Calculated properties

## HfSi2O6 (C222), -2.4% biaxial strain in the (100) plane, other dimensions held
PBE0 results
calculated smallest valence-to-conduction band gap at the same k-point: 7.661 eV

## anti-CdCl2-type Cs2O, +2% biaxial strain in (0001), no Poisson relaxation
DFT-HSE06 results
calculated smallest valence-to-conduction band gap at the same k-point: 2.436 eV
lab value: unstrained Cs2O (R-3m): smallest direct gap 2.2 eV (powder, 4.2 K, optical absorption)

## hexagonal ZnTe (P6_3mc, no. 186), +3% biaxial strain in (0001), no Poisson relaxation
PBE0@PBE results
calculated smallest valence-to-conduction band gap at the same k-point: 2.637 eV
lab value: ZnTe (P63mc): band gap 2.3 eV (nanostructure, micro-photoluminescence of single nanowires at room temperature)

## ordered Sn0.25Si0.75O2 (C2/m, no. 12), -1% biaxial strain parallel to (010)
HSE06@PBE results
calculated smallest valence-to-conduction band gap at the same k-point: 5.489 eV